First-principles data

Calculations on Ta2Mo5C3N4 (space group P-6m2) with DFT (PBEsol) yield a density of states N(E) averaged over approximately EF ± 0.4 eV of 0.408 states/eV per atom.
Calculations on a neutral arsenic vacancy (V_{As}) (site 2 of 3) in Ba₂AuCu₃As₄ (space group P4̄m2, #115) (supercell of 40 atoms) with optB88-vdW yield a density of states N(E) averaged over approximately EF ± 0.4 eV of 0.392 states/eV per atom.
Calculations on a niobium-on-zirconium substitution (Nb_{Zr}) in Zr₂TiIn (space group P4/mmm, #123) (substitution level 1/16) with DFT (PBEsol) yield a density of states N(E) averaged over approximately EF ± 0.4 eV of 1.100 states/eV per atom.
Calculations on a sulfur-on-selenium substitution (S_{Se}) (next to 2 Ca and 4 La) in CaLa₃Se₄ (space group Cmmm, #65) (substitution level 1/16) with HSE06 hybrid DFT yield a density of states N(E) averaged over approximately EF ± 0.4 eV of 0.400 states/eV per atom.
Calculations on AgAl₅ (space group P3m1, #156) with rev-vdW-DF2 yield a density of states N(E) averaged over approximately EF ± 0.4 eV of 0.370 states/eV per atom.
Calculations on neutral interstitial cobalt (Coᵢ) in CoCu₃In₆ (space group P3m1, #156) (supercell of 30 atoms) with r2SCAN meta-GGA yield a density of states N(E) averaged over approximately EF ± 0.4 eV of 0.318 states/eV per atom, a spin polarization ratio near the Fermi energy of -6.75 %, a total spin moment ms of the cell of 2.865 Bohr magnetons and a maximum local spin moment of 1.507 Bohr magnetons.
Calculations on a neutral nickel antisite on the vanadium site (Ni_{V}) in Zr₂VNi₃ (space group R3̄m, #166) (supercell of 24 atoms) with MS1 yield a density of states N(E) averaged over approximately EF ± 0.4 eV of 1.082 states/eV per atom.
Calculations on Ca₂HfPt₇P₃ (space group I4̄m2, #119) with r2SCAN meta-GGA yield a density of states N(E) averaged over approximately EF ± 0.4 eV of 0.312 states/eV per atom.
With r2SCAN meta-GGA, we obtain for a zinc-on-aluminum substitution (Zn_{Al}) in A15 Mo₃Al (substitution level 1/8) a density of states N(E) averaged over approximately EF ± 0.4 eV of 0.410 states/eV per atom.
Calculations on a neutral molybdenum vacancy (V_{Mo}) (site 1 of 3) in WMo₅N₆ (space group R32, #155) (supercell of 48 atoms) with DFT-LDA yield a density of states N(E) averaged over approximately EF ± 0.4 eV of 0.497 states/eV per atom.
With DFT (PBEsol), we obtain for a neutral oxygen interstitial defect (Oᵢ) in Ge₃Sb₂Se₃Te₃ (space group P1, #1) (supercell of 33 atoms) a density of states N(E) averaged over approximately EF ± 0.4 eV of 0.280 states/eV per atom.
With r2SCAN meta-GGA, we obtain for In substituting for Zn (8-fold site) in Ca3Zn4 (space group C2/m) (1 in 20) a density of states N(E) averaged over approximately EF ± 0.4 eV of 0.628 states/eV per atom.
Calculations on a sulfur-on-nitrogen substitution (S_{N}) in Ti₄MoC₄N (space group R3̄m, #166) (substitution level 1/4) with r²SCAN+D3(BJ)-ATM yield a density of states N(E) averaged over approximately EF ± 0.4 eV of 0.359 states/eV per atom.
With HSE12, we obtain for a gallium-on-aluminum substitution (Ga_{Al}) in Ag₇Al (space group Fm3̄m, #225) (substitution level 1/4) (remark: doubtful) a density of states N(E) averaged over approximately EF ± 0.4 eV of 0.184 states/eV per atom.
With HSE06 hybrid DFT, we obtain for a potassium-on-strontium substitution (K_{Sr}) (10-fold site) in SrRuO₃ (space group C222₁, #20) (substitution level 1/8) (remark: doubtful: the cell isn't fully relaxed) a density of states N(E) averaged over approximately EF ± 0.4 eV of 0.230 states/eV per atom.
Calculations on FeGe₂ (space group I4/mcm, #140) with DFT (PBEsol) yield a density of states N(E) averaged over approximately EF ± 0.4 eV of 0.561 states/eV per atom, a spin polarization ratio near the Fermi energy of -31.57 % and a maximum local spin moment of 1.162 Bohr magnetons. Measurements on it find an ordered moment of 1.2 μB (for Fe).